{"compound": "Ti2SnO6", "space_group": "C2/c", "method": "r2SCAN", "average volume per atom [Å3/atom]": 11.1}
{"compound": "LaRu2P2", "space_group": "P21/m", "method": "r2SCAN", "average volume per atom [Å3/atom]": 19.2}
{"compound": "Na4Nb2SbAsO12", "space_group": "C2", "method": "r2SCAN", "average volume per atom [Å3/atom]": 13.2}
{"compound": "Zr2O3(TeO3)", "space_group": "P21", "method": "r2SCAN", "average volume per atom [Å3/atom]": 13.1}
{"compound": "Nb2PdS6", "space_group": "C2/m", "method": "r2SCAN+rVV10", "average volume per atom [Å3/atom]": 19.5}
{"compound": "RbCuSe", "space_group": "Cmcm", "method": "r2SCAN+rVV10", "average volume per atom [Å3/atom]": 31.8}
{"compound": "PbGd15O24", "space_group": "P1", "method": "r2SCAN", "average volume per atom [Å3/atom]": 15.8}
{"compound": "Zn2Ta2Mo3N8", "space_group": "Cmcm", "method": "r2SCAN", "average volume per atom [Å3/atom]": 10.4}
{"compound": "ZnV3O6", "space_group": "R3", "method": "r2SCAN", "average volume per atom [Å3/atom]": 9.9}
{"compound": "KMg2(BF4)F4", "space_group": "C2/m", "method": "r2SCAN", "average volume per atom [Å3/atom]": 15.2}
{"compound": "Sr3Bi4Sb2O18", "space_group": "P321", "method": "r2SCAN+rVV10", "average volume per atom [Å3/atom]": 15.3}
{"compound": "BiCoO4", "space_group": "I41md", "method": "r2SCAN+U", "average volume per atom [Å3/atom]": 11.8}
{"compound": "Rb3Li3Zn3TeS5", "space_group": "Imm2", "method": "r2SCAN+rVV10", "average volume per atom [Å3/atom]": 22.5}
{"compound": "Na3Li8CuAl12O24", "space_group": "R-3m", "method": "HSE06", "average volume per atom [Å3/atom]": 8.5}
{"compound": "Hf5NiSb3", "space_group": "P63/mcm", "method": "r2SCAN", "average volume per atom [Å3/atom]": 19.9}
{"compound": "tin dioxide (SnO2)", "space_group": "P21/c", "method": "HSE06", "average volume per atom [Å3/atom]": 11.9, "measured": "SnO2 (P42/mnm): volume 11.92 Å³/atom (diffraction)"}